First-principles data

crystal & space group & system & theory & average volume per atom [Å³/atom] & experiment \\
\hline
CuCo2S4 & Fd-3m & at 1.5 GPa & PBEsol & 14 & CuCo2S4 (Fd-3m) at ambient pressure: volume 15.14 Å³/atom (diffraction) \\
intermetallic Eu2Ni3Al5 & Ibam, #72 & - & PBE+U & 18 & - \\
Pb3S2Se & Immm, #71 & - & PBEsol & 27 & - \\
Nb2SiN & P4/mmm, #123 & - & PBEsol & 14 & - \\
ordered In0.75Ga0.25N & Cm, #8 & - & r2SCAN & 14 & - \\
HfSiO4 & F-43m, #216 & - & SevenNet-l3i5 (machine-learned potential) & 23 & HfSiO4 (I41/amd): volume 10.73 Å³/atom (diffraction) \\
In4AlGa3P6As2 & Pm & - & SevenNet-l3i5 (machine-learned potential) & 24 & - \\
cubic CsSnBr3 & Pm-3m & +1% biaxial strain in the (110) plane & PET-OMAD-S (machine-learned potential) & 39 & - \\
ordered NiGe0.5Si0.5 & P2_1, #4 & +2% isotropic strain within the (001) plane & PET-OMat-S (machine-learned potential) & 12 & - \\
InTe-II & - & - & PBEsol & 29 & volume 29.22 Å³/atom (diffraction) \\
intermetallic Fe2Co3Pt3 & P-4m2, #115 & +1.6% isotropic strain within the (001) plane & AM05 & 13 & - \\
Ba2BiTaSe6 & Fm-3m & - & MACE-MPA-0 (machine-learned potential) & 32 & - \\
CaMgCuS3 (calcium magnesium copper sulfide) & P-6, #174 & uniaxial [0001] strain of +2% & MACE-MPA-0 (machine-learned potential) & 21 & - \\
intermetallic Ti2TaNbRu4 & P4/mmm, #123 & uniaxial [110] strain of +1% & PET-OMAD-S (machine-learned potential) & 15 & - \\
2H-WSe2 & P63/mmc & -1% biaxial strain in the (0001) plane & r2SCAN+rVV10 & 20 & unstrained WSe2 (P63/mmc): volume 20.15 Å³/atom (diffraction) \\
ZrTa2C3 (zirconium tantalum carbide) & P-3m1, #164 & - & PBE & 12 & - \\